Formula; Symmetry; Case; Method; Remark; Result; experiment
Pt4PdCo2; I4mm; at the lattice parameters of Co2PdNi4; HSE; -; magnetic moment per atom 0.84 μB/atom; -
KHI2; R-3m; -; PET-OMat-S+D3(BJ) (machine-learned potential); -; mean atomic volume 44.5 Å3/atom; -
C12H6Se6; C2/c; under an applied pressure of 8 GPa; HSE06+D3(BJ); doubtful: the cell isn't fully relaxed; mean atomic volume 11.2 Å3/atom; C12H6Se6 (C2/c) at ambient pressure: volume = 16.01 Å³/atom (295 K, diffraction)
M'-LuTaO4; P2/c; -1% biaxial strain in the (100) plane; BEEF-vdW; -; directional harmonic mean hole mass ⟨1/mh*⟩⁻¹ 1.949 mₑ; -
Co4Fe4SiGe3; Cc; -; GGA-PBEsol; -; mean atomic volume 11.2 Å3/atom; -
Cd2Hg2SeTe3; P3m1; -; Stillinger-Weber (force field); -; mean atomic volume 32.4 Å3/atom; -
Hf2PdO; Cmcm; on the lattice of Hf2PdN; r²SCAN; -; electronic density of states near the Fermi level (within about 0.2 eV) 0.328 states/eV per atom; -
InPt3; I4/mmm; +0.8% uniaxial deformation along [110]; r²SCAN; -; "electronic density of states near the Fermi level (within about 0.2 eV) 0.833 states/eV per atom; mean carrier speed at the Fermi energy 3.578 10⁵ m/s; strain energy per atom 0.437 meV/atom; uniaxial tensile stress (negative in compression) 1.045 GPa"; -
Re3FeCo4; I4/mmm; -; MACE-MPA-0 (machine-learned potential); -; "modulus of rigidity (Hill average) 146.8 GPa; Hill Young's modulus EH 371.9 GPa; highest zone-center phonon frequency of the computed cell 235.8 1/cm; Poisson's ratio νH in the Hill approximation 0.267; longitudinal sound speed in the polycrystalline material 5.625 km s⁻¹; aggregate shear-wave velocity VS 3.172 km s⁻¹"; -
Y3PdNiCuSi3; P-6; -; r²SCAN; -; "lattice parameter a 6.937 angstrom; c 3.813 angstrom; calculated density 6.058 g/cc; mean nearest-neighbour (NN) spacing 2.651 angstrom; shortest center-to-vertex distance in the Pd coordination polyhedron 2.750 angstrom; distance from Pd to its farthest first-shell neighbor 2.851 angstrom"; -
SnLi7; P-1; -; r²SCAN; -; formation enthalpy -0.22 eV per atom; -
WMo3Te8; Imm2; -0.8% uniaxial deformation along [100]; DFT-LDA; -; mean atomic volume 24.3 Å3/atom; -
Ag2InSbSe4; Fmm2; -; HSE; -; computed E_gap 0.97 eV; -
RhCo; C2/m; -; MACE-MPA-0 (machine-learned potential); -; mean atomic volume 12.9 Å3/atom; -
GaZnCu2Te4; I-4; -1% uniaxial deformation along [100]; r²SCAN; -; "lattice parameter a 5.964 angstrom; c 12.07 angstrom; calculated density 5.975 g/cc; mean nearest-neighbour (NN) spacing 2.570 angstrom; shortest center-to-vertex distance in the Zn coordination polyhedron 2.631 angstrom; distance from Zn to its farthest first-shell neighbor 2.633 angstrom"; -
Pb2HfSrO6; F-43m; -; TASK; -; conduction-band effective mass 0.38 mₑ; -
V2LuLaO8; I-4m2; -0.8% isotropic strain within the (100) plane; v2-sregTM; -; computed Eg (direct) 3.139 eV; -
SrO; P63/mmc; -; MACE-MPA-0 (machine-learned potential); -; "modulus of rigidity (Hill average) 28.94 GPa; Hill Young's modulus EH 75.90 GPa; E − E_rocksalt 47.05 meV/atom; Poisson's ratio νH in the Hill approximation 0.311; longitudinal sound speed in the polycrystalline material 5.085 km s⁻¹; aggregate shear-wave velocity VS 2.662 km s⁻¹"; "SrO (Fm-3m): shear modulus = 60.7 GPa (240 K, Hill average of single-crystal elastic constants); SrO (cubic, Fm-3m): Young's modulus = 143 GPa (polycrystal, 293 K), Poisson's ratio = 0.21 (293 K, polycrystal average from single-crystal data); SrO (rock salt, Fm-3m): longitudinal speed of sound = 5.77 km/s (polycrystal), transverse speed of sound = 3.43 km/s (single crystal, 300 K, Hill average from single-crystal constants, ultrasonic pulse)"
PtCo2V; P4/mmm; -; GGA-PBEsol; -; "longitudinal sound speed in the polycrystalline material 6.108 km s⁻¹; aggregate shear-wave velocity VS 3.554 km s⁻¹; θD from elastic constants 515.3 K"; -
AlIrZrBe; F-43m; -; WC; -; lowest ω_opt(Γ) (< 0 if imaginary) 162.3 1/cm; -
ZnBa3Se4; R-3c; +0.8% uniaxial deformation along [0001]; r²SCAN; -; "median photon energy hν for optical transitions 5.913 eV; strain energy per atom 0.316 meV/atom; uniaxial tensile stress (negative in compression) 0.440 GPa"; -
WAl2; P6422; at 6 GPa; HSE; -; electronic density of states near the Fermi level (within about 0.2 eV) 0.528 states/eV per atom; -
IrTi2Si2; P4/mbm; -; r²SCAN; -; "lattice parameter a 6.103 angstrom; c 3.912 angstrom; calculated density 7.843 g/cc; mean nearest-neighbour (NN) spacing 2.461 angstrom"; -
Ba3HfSnO7; I4mm; -; DD-RSH-CAM; -; computed E_gap 5.72 eV; -